DFT results

ZrSeTe, sheet by GGA-PBE → ΔH_f -1.0 eV per atom
tetragonal InGa2N3 (space group I4/mmm) by LDA → mean atomic volume 10 Å^3/atom
tetragonal ZrO2, uniaxial strain ε = +1.6% along [100] by rigid-ion Morse (force field) → mean atomic volume 11 Å^3/atom [lab value: unstrained ZrO2 (P42/nmc): volume 11.16 Å³/atom (diffraction)]
MnZnS2 (space group P-3m1), on the lattice of MnZnSe2 by GGA-PBE → computed band gap 0.5 eV
monoclinic TiSiO4 (space group C2) by GGA-PBE → ΔH_f -2.9 eV per atom
orthorhombic VTi2ZrSi4 (space group Pmm2), P = 8 GPa by GGA-PBE → mean atomic volume 15 Å^3/atom
cubic NbYBa2O6 (space group Fm-3m), +1.5% equibiaxial strain in (001) by GGA-PBE → mean atomic volume 16 Å^3/atom [lab value: unstrained NbYBa2O6 (Fm-3m): volume 14.99 Å³/atom (diffraction)]
Sb2SSeTe, atomically thin sheet by LDA (remark: doubtful) → EA 4.2 eV
rhombohedral RuAlTi2O6 (space group R3) by rSCAN → spin polarization near the Fermi level 99.96 %, maximum site-projected spin moment 0.503 μB
TiSn3O8 (space group C2/m) by GGA-PBEsol → mean atomic volume 12 Å^3/atom
trigonal GaInSeS (space group P3m1), P = 2 GPa by PBE+D3(BJ) → hole effective mass m_h* harmonically averaged over directions 0.209 m0
trigonal NbTaCN (space group P3m1) by GGA-PBE → density of states N(E) averaged over approximately E_F ± 0.2 eV 0.615 states/eV per atom, average Fermi velocity 3.739 10⁵ m/s
monoclinic In4Au (space group C2/m), under uniaxial strain of +1.6% in the [010] direction, other dimensions fixed by GGA-PBEsol → average nearest-neighbor distance 2.941 Å, shortest Au–X distance (X in the first shell) 2.805 Å, maximum distance from Au to its first-shell neighbors 2.810 Å
Ag2Al2SeS3 (space group C2), +1.5% biaxial strain in the (001) plane by MACE-MPA-0 (machine-learned potential) → mean atomic volume 23 Å^3/atom
orthorhombic Ti2LuCsO6 (space group Amm2) by MACE-MPA-0 (machine-learned potential) → ΔH_f -3.0 eV per atom
CsHfBr3 (space group P63/mmc) by GGA-PBE → density of states N(E) averaged over approximately E_F ± 0.2 eV 0.448 states/eV per atom